Simulation summary

Within DFT-r2SCAN, the (11-20) surface of CoNiSi4 (space group R-3m) (no spin) is found to have a surface energy γ of 1.74 J m⁻².
Within the study of doping limits (r2SCAN, against HSE06's band edges), rhombohedral Al$_{10}$ZnO$_{16}$ (space group R3m) is found to have an n-type doping limit below the CBM of 2.75 eV and a Fermi-level limit for hole doping, measured upward from the top of the valence band of 2.51 eV.
SrAg2GeS4 (space group I222) was studied in DFT-HSE06, where its calculated minimum direct band gap equals 1.61 eV.
orthorhombic perovskite NaSbO$_3$ was studied in DFT-r2SCAN, where its electronic contribution to the dielectric constant from r2SCAN equals 3.89.
alpha-PrB$_3$O$_6$ was studied in DFT-HSE06 (remark: 4f levels left out), where its calculated minimum direct band gap equals 7.41 eV and its calculated energy gap including spin-orbit interaction equals 7.34 eV.
Within r2SCAN, Reuss's bound at 300 K, monoclinic ScSr$_2$SbO$_6$ (space group P2$_1$/c) is found to have a r2SCAN Reuss-averaged bulk modulus at 300 K of 151.9 GPa.
Experiment gives InF3 (R-3c) a cohesive energy of 4.31 eV per atom (heats of formation). Experiment gives InF3 (hexagonal, R-3c) a density of 4.39 g/cm³ (298 K). InF3 (space group Cmcm) was studied in DFT-r2SCAN, where its ρ equals 3.98 g/cm^3, its energy above the convex hull of competing phases equals 12 meV atom⁻¹ and its cohesive energy per atom equals 4.05 eV atom⁻¹.
Experimentally, Co (Fm-3m) has a mean surface energy of 1.95 J/m² (solid-vapour, near melting point). the fcc Co (1 1 0) surface was studied in DFT-r2SCAN, where its surface energy γ equals 2.75 J m⁻².
monoclinic ZnSb$_2$F$_8$ (space group C2/m) was studied in a hybrid's calculation of manganese's light (HSE06 ΔSCF on r2SCAN+U's structure, scaled to measurement), where its photon energy of Mn(II) emission equals 2.165 eV.
Within DFT-HSE06, tetragonal In$_2$CuPSe$_2$ (space group I-4m2) is found to have a calculated band-gap energy of 0.82 eV.
Within DFT-r2SCAN, tetragonal ZrSc$_4$N$_5$ (space group I4/m) is found to have a volume per atom of 11.5 Å^3/atom.
cubic CdNi$_6$La$_{12}$ (space group Im-3) was studied in DFT-r2SCAN, where its shear elastic modulus equals 14 GPa and its Young's modulus (Y) equals 37 GPa.